DFT results

TiNiAl4 (F222, No. 22) was studied in HSE12, where its calculated band gap equals 0.0 eV.

Within HSE06+D3(BJ), copper(I) vanadate (Cu3VO4) (P-3m1, No. 164) (on the lattice of Cu3PO4) is found to have a calculated band gap of 2.1 eV. When Cu3VO4 (I-42m) is measured, the optical gap is 1.17 eV (roughly, at an unstated temperature, by diffuse reflectance, on a powder).

Within r2SCAN meta-GGA, ordered In0.4Ga0.6As0.4Sb0.6 (Imm2, No. 44) is found to have a volume of 29 Å³/atom.

Within PET-MAD-S 1.6 (machine-learned potential), BaLuTe2Br (P4/mmm, No. 123) is found to have an energy of formation of -1.9 eV/atom.

Within HSE06 hybrid DFT, WC2 (R-3m, No. 166) is found to have a calculated band gap of 0.0 eV.

europium hydride chloride (EuHCl) (P4/nmm, No. 129) (-0.5% uniaxial strain along [110]) was studied in PET-OMat-S (machine-learned potential), where its energy relative to the unstrained cell equals 0.097 meV/atom and its uniaxial stress, positive in tension equals -0.337 GPa.

geikielite (MgTiO3) (R-3) was studied in rigid-ion Morse (force field), where its volume equals 11 Å³/atom. Experimentally, it has a volume of 10.25 Å³/atom (diffraction).

Within HISS, Ni3AgSn2Sb (Cm) (+3% biaxial strain in the (100) plane) is found to have a calculated band gap of 0.0 eV.